Calculated properties

crystal	symmetry	theory	calculated energy band gap [eV]	expt.
Re1 S1 Se1	F-43m	HSE06 hybrid DFT	1.08	Re1 S1 Se1 (alloy, P-1): optical gap = 1.39 eV (exciton peak in optical absorption)
Ca7 Mg5 O24 Te4	P2	HSE06 hybrid DFT	5.07	-
As1 Cu1 Mg4 S3	P3m1	HSE06 hybrid DFT	1.19	-
Ag1 Bi2 Na1 S4	C2	HSE06 hybrid DFT	1.56	-
F4 O12 Te7	C2/c	HSE06 hybrid DFT	4.35	-
Mg3Zn2O5	I4/mmm	HSE06 hybrid DFT	4.00	-
Ba3ZrTi2O9	Cm	HSE06 hybrid DFT	3.70	-
Ca2Pb	Pnma	r2SCAN meta-GGA	0.32	band gap = 0.46 eV (PbCl2 type)